{"compound": "LuNbO4", "space_group": "P21", "system": "(001) surface, 10.7 Å film", "method": "DFT-PBE", "ionization potential [eV]": 3.81}
{"compound": "AgHF2", "space_group": "R-3m", "system": "neutral F_i defect, periodic cell with 52 atoms", "method": "PBE0", "net spin moment of the cell [μB]": 1, "largest spin moment on one atom [μB]": 0.112}
{"compound": "Bi2InSbTe6", "space_group": "Pm", "system": "two-dimensional structure, 2-layer slab", "method": "DFT-HSE06", "remark": "doubtful", "ionization potential [eV]": 5.41}
{"compound": "GaAlO3", "space_group": "R-3", "method": "DFT (LDA)", "theoretical widest gap near the Fermi level [eV]": 3.940, "theoretical gap between filled and empty levels [eV]": 3.940, "observed": "GaAlO3 (alloy, R-3c): band gap = 6.45 eV (film, XPS energy-loss onset)"}